Calculated properties

Within r2SCAN meta-GGA, Ra3Pd2 [P63/mmc] is found to have a shear modulus of elasticity of 7 GPa and an elastic modulus (E) of 17 GPa. Within r2SCAN meta-GGA, Ta<sub>8</sub>Cu<sub>6</sub>NaO<sub>24</sub> [Pm-3] is found to have a shear modulus of elasticity of 92 GPa and an elastic modulus (E) of 241 GPa. MnNiF<sub>8</sub> [P2/c] was studied in r2SCAN+rVV10, where its shear modulus of elasticity equals 27 GPa and its elastic modulus (E) equals 67 GPa. Within r2SCAN+rVV10, GeSbTe<sub>3</sub> [R-3] is found to have a shear modulus of elasticity of 15 GPa and an elastic modulus (E) of 37 GPa. Cu<sub>3</sub>Gd<sub>11</sub>CeSrO<sub>24</sub> [P1] was studied in r2SCAN meta-GGA, where its shear modulus of elasticity equals 56 GPa and its elastic modulus (E) equals 148 GPa. Within r2SCAN meta-GGA, PtYAsO<sub>6</sub> [P-31c] is found to have a shear modulus of elasticity of 81 GPa and an elastic modulus (E) of 211 GPa. Within r2SCAN meta-GGA, PtRe<sub>2</sub>N [P-6m2] is found to have a shear modulus of elasticity of 119 GPa and an elastic modulus (E) of 322 GPa. Within r2SCAN meta-GGA, CaZrTeO6 [P312] is found to have a shear modulus of elasticity of 50 GPa and an elastic modulus (E) of 129 GPa. V<sub>3</sub>Ba<sub>2</sub>O<sub>8</sub> [Pba2] was studied in r2SCAN+U, where its shear modulus of elasticity equals 33 GPa and its elastic modulus (E) equals 84 GPa. Ta<sub>2</sub>BS<sub>2</sub> [R-3m] was studied in DFT (PBEsol), where its shear modulus of elasticity equals 44 GPa and its elastic modulus (E) equals 107 GPa. ZnIn5Al3SnN10 [P1] was studied in r2SCAN meta-GGA, where its shear modulus of elasticity equals 77 GPa and its elastic modulus (E) equals 199 GPa. Sc5Ti4N7 [C2/m] was studied in r2SCAN meta-GGA, where its shear modulus of elasticity equals 141 GPa and its elastic modulus (E) equals 340 GPa. Within r2SCAN+rVV10, Mg<sub>4</sub>ON<sub>2</sub> [R3m] is found to have a shear modulus of elasticity of 70 GPa and an elastic modulus (E) of 175 GPa. ordered HfGe<sub>0.5</sub>Si<sub>0.5</sub>O<sub>4</sub> [C2/m] was studied in r2SCAN meta-GGA, where its shear modulus of elasticity equals 104 GPa and its elastic modulus (E) equals 271 GPa. Within DFT (PBEsol), InRu<sub>2</sub>Th<sub>2</sub> [P4/mbm] is found to have a shear modulus of elasticity of 24 GPa and an elastic modulus (E) of 67 GPa. Within r2SCAN meta-GGA, FeNb<sub>8</sub>Si<sub>3</sub> [P422] is found to have a shear modulus of elasticity of 109 GPa and an elastic modulus (E) of 275 GPa. BeZnS<sub>2</sub> [Pmc2<sub>1</sub>] was studied in r2SCAN meta-GGA, where its shear modulus of elasticity equals 48 GPa and its elastic modulus (E) equals 122 GPa. Ti2W8Se13S16 [P-1] was studied in r2SCAN+rVV10, where its shear modulus of elasticity equals 19 GPa and its elastic modulus (E) equals 50 GPa. Within r2SCAN meta-GGA, ZrTaSi2PS [P4/nmm] is found to have a shear modulus of elasticity of 103 GPa and an elastic modulus (E) of 250 GPa. Ga<sub>4</sub>In<sub>4</sub>Mg<sub>5</sub>Se<sub>17</sub> [I-4] was studied in r2SCAN+rVV10, where its shear modulus of elasticity equals 18 GPa and its elastic modulus (E) equals 47 GPa. Within r2SCAN meta-GGA, Ir<sub>3</sub>RhP<sub>2</sub> [I4<sub>1</sub>md] is found to have a shear modulus of elasticity of 104 GPa and an elastic modulus (E) of 278 GPa. Within r2SCAN meta-GGA, MgSc<sub>2</sub>N [P6<sub>3</sub>/mmc] is found to have a shear modulus of elasticity of 39 GPa and an elastic modulus (E) of 100 GPa. Within r2SCAN meta-GGA, EuTiO3 [Pm-3m] is found to have a shear modulus of elasticity of 114 GPa and an elastic modulus (E) of 287 GPa. Measurements on it find a Young's modulus of 280 GPa (from the resonant ultrasound elastic moduli of Li et al.). Within r2SCAN meta-GGA, BeCu<sub>2</sub>GeS<sub>4</sub> [I-42m] is found to have a shear modulus of elasticity of 44 GPa and an elastic modulus (E) of 113 GPa.